## hexagonal Ti2AlN (titanium aluminum nitride) [P63/mmc, #194], shear strain of +3.38% between the [0001] and [11-20] directions
GGA-PBEsol results
calculated E_gap: 0.0 eV
experiment: unstrained Ti2AlN (MAX phase, P63/mmc): band gap = 0 eV (a metal, no gap)

## chalcopyrite CuBS2, ε_biax = +3% in the (110) plane, all other strains zero
HSE results
calculated E_gap: 3.0 eV
experiment: CuBS2 (I-42d): optical gap = 3.61 eV (at an unstated temperature, by diffuse reflectance, on a powder)

## rhombohedral MgCd2WO6 (magnesium cadmium tungsten oxide) [R3, #146]
r²SCAN results
lowest zone-centre optic mode frequency (negative when imaginary): 43.29 1/cm

## monoclinic Ag2GeS3 [Cc, #9]
HSE results
calculated E_gap: 1.6 eV
experiment: Ag2GeS3 (Cmc21): optical gap = 2.04 eV (extrapolated as for an indirect gap, at an unstated temperature, by diffuse reflectance, on a polycrystalline sample)

## tetragonal SrZn2GaSi (strontium zinc gallium silicide) [I4mm, #107]
MACE-MPA-0 (machine-learned potential) results
bulk modulus B: 54 GPa

## orthorhombic SrZnO2 (strontium zinc oxide) [Cmcm, #63], constrained to the BaZnO2 lattice
HSE results
calculated direct gap Eg,dir: 3.144 eV
experiment: SrZnO2 (Pnma): band gap = 3.95 eV (nanostructure, optical absorption edge)

## monoclinic Y-Co-Rh-Pb compound Y2Co2RhPb [C2/m, #12]
PBEsol+SOC results
density of electronic states g(E) within roughly 0.2 eV on either side of the Fermi level: 1.002 states/eV per atom
largest on-site spin moment: 0.482 μB
maximum absolute m_orb over all atomic sites: 0.059 μB

## cubic ordered Mg0.25Cd0.75O [P-43m, #215]
AM05 results
V/N: 15 Å³/atom

## Ge5C [I-4m2]
LDA results
density of electronic states g(E) within roughly 0.2 eV on either side of the Fermi level: 0.087 states/eV per atom

## cubic TaNiSi (tantalum nickel silicide) [F-43m, #216], under 20 GPa
r²SCAN results
lowest zone-centre optic mode frequency (negative when imaginary): 276.9 1/cm

## trigonal ordered In0.5Al1.5NP [P3m1, #156]
MS0 results
V/N: 17 Å³/atom

## rhombohedral Nb-Ni-Al compound Nb2NiAl3 [R-3m, #166]
HSE results
bulk modulus B: 171 GPa